Simulation summary

Calculations on Sc$_{15}$W$_{16}$MoN$_{48}$ (space group #1) with r²SCAN yield a volume of 11.6 Å³/atom.
With r²SCAN, we obtain for NaTaN$_{2}$ (space group #13) a volume of 11.9 Å³/atom.
With r2SCAN+rVV10, we obtain for Ba$_{2}$Sn (space group #62) a volume of 43.2 Å³/atom.
With r²SCAN, we obtain for CuVO$_{3}$ (space group #161) a volume of 9.9 Å³/atom.
With r²SCAN, we obtain for CrNi$_{15}$Sb$_{4}$ (space group #11) a volume of 12.2 Å³/atom.
Calculations on CuAl$_{24}$B$_{7}$N$_{32}$ (space group #1) with r²SCAN yield a volume of 9.7 Å³/atom.
Calculations on Ba$_{4}$PdSn$_{11}$O$_{16}$ (space group #6) with r²SCAN yield a volume of 19.4 Å³/atom.
With r²SCAN, we obtain for LiLa3Ge3 (space group Cmcm) a volume of 26.2 Å³/atom.
Calculations on Sr$_{2}$La$_{2}$MgTi$_{3}$O$_{12}$ (space group #1) with r²SCAN yield a volume of 12.1 Å³/atom.
Calculations on Pt$_{2}$InS$_{3}$ (space group #164) with r2SCAN+rVV10 yield a volume of 18.9 Å³/atom.
With r2SCAN+rVV10, we obtain for Al$_{5}$Sb$_{3}$Te$_{3}$ (space group #8) a volume of 30.4 Å³/atom.
Calculations on LiCl (space group #186) with r2SCAN+rVV10 yield a volume of 20.1 Å³/atom. When LiCl (Fm-3m) is measured, the volume is 17.00 Å³/atom (diffraction).